Sc₄SiGe₃O₁₄ (R3̄m) / HSE06 hybrid DFT / median optical excitation energy 10.51 eV
intermetallic Zr₂ZnGa₃ (R3̄m), neutral point defect Oᵢ, 24-atom simulation cell / r²SCAN+rVV10 / density of electronic states g(E) within roughly 0.4 eV on either side of the Fermi level 0.391 states/eV per atom
intermetallic ZrPd₅Zn₄ (P4/mmm), point defect Hg_Zn (site 2 of 2), sublattice concentration 1/16 / PET-OMAD-S (machine-learned potential) / substitution energy 0.90 eV
Na2PdCl6 (R-3), sheet, 1 layer / HSE06+D3 / cleaving energy 0.18 J/m2
La3TlC (Pm-3m), neutral La interstitial, 35-atom cell, from the pure elements / HSE06 hybrid DFT (remark: doubtful: it includes the strain energy of another functional's geometry) / energy of formation 2.06 eV
FeSn2 (Fmmm), Be substituting for Sn (site 1 of 2), 1 in 24 / SevenNet-0 (machine-learned potential) / substitution energy 0.05 eV
niobium vanadium boride NbVB₂ (Pm) / revTPSS / density of electronic states g(E) within roughly 0.4 eV on either side of the Fermi level 0.299 states/eV per atom
InAl5As6 (C2), (100) surface, 18.3 Å film / r²SCAN+D4 / ionization potential (IP) 5.54 eV
gadolinium tin oxide GdSnO (P4/nmm) / r2SCAN meta-GGA / DOS spin polarization near E_F 7.02 % / maximum local spin moment 6.757 Bohr magnetons
Hf5MnRh4 (P4/mmm), (101) surface, 9.4 Å film / r²SCAN+rVV10 / workfunction 3.85 eV
ordered InP₀.₁₂₅As₀.₈₇₅ (Cm), point defect Sb_As (site 4 of 7), sublattice concentration 1/21 / r2SCAN meta-GGA / substitution energy 0.48 eV
Hf₃TaS₂Se₆ (P2/m), neutral point defect V_Hf (next to 4 S and 2 Se), 36-atom simulation cell / r²SCAN+D3(BJ) / avg. 1NN radial relaxation around the defect (+ outward, − inward) 0.095 Å / maximum change in position of a host atom 0.207 Å
intermetallic HgBi₂ (P3̄m1), (101̄0) facet, 3.9 Å thick film / r2SCAN meta-GGA / density of electronic states g(E) within roughly 0.2 eV on either side of the Fermi level 0.454 states/eV per atom
Ta3Nb2VC6 (C2/m), (010) surface, 14.0 Å film / GGA-PBEsol / specific surface energy 3.56 J/m2
KLa2MnO5 (Immm) / optB86b-vdW / density of electronic states g(E) within roughly 0.4 eV on either side of the Fermi level 0.186 states/eV per atom / DOS spin polarization near E_F 88.11 % / maximum local spin moment 3.589 Bohr magnetons
magnesium niobium oxide Mg₃Nb₆O₁₁ (P3̄m1), point defect W_Nb, sublattice concentration 1/12 / GGA-PBEsol / substitution energy 1.55 eV
Sn3O4 (P21/c), Ta substituting for Sn (3-fold site), 1 in 12 / DFT-LDA (remark: doubtful: differences from other cells or methods may come from unequal k-meshes, smearings or other settings) / maximum local spin moment 0.401 Bohr magnetons
intermetallic VRh (P4/mmm), (101) facet, 10.8 Å thick film / rev-vdW-DF2 (remark: doubtful: it includes the strain energy of another functional's geometry) / specific surface energy 2.52 J/m2
intermetallic AuCu₅Sn₃Bi₃ (P3m1) / AM05 / density of electronic states g(E) within roughly 0.4 eV on either side of the Fermi level 0.395 states/eV per atom
SbSeCl, I substituting for Se in a sheet, 1 in 10 / DFT-LDA (remark: doubtful: it includes the strain energy of another functional's geometry) / substitution energy 0.11 eV
Y2MnSe4 (I41/amd), I substituting for Se, 1 in 16 / AM05 (remark: doubtful: the moment doesn't fit the electron count, so bands are partly filled on this k-mesh) / M_tot per cell 19.12 Bohr magnetons / maximum local spin moment 4.388 Bohr magnetons
intermetallic RhPt₄Al₅ (P4/m), (101) facet, 8.5 Å thick film / HISS / calculated E_g 0.00 eV
ordered MoSe₁.₅Te₀.₅ (P2/m), nanosheet, 2 layers thick / HSE12s / calculated E_g 1.45 eV; vs experimental value: MoSe1.5Te0.5 (alloy, P63/mmc): optical gap 1.42 eV (1 layer, photoluminescence peak)
intermetallic LaY₂ScIn₄ (R3̄m), (112̄0) facet, 13.1 Å thick film / DFT-LDA / density of electronic states g(E) within roughly 0.2 eV on either side of the Fermi level 0.886 states/eV per atom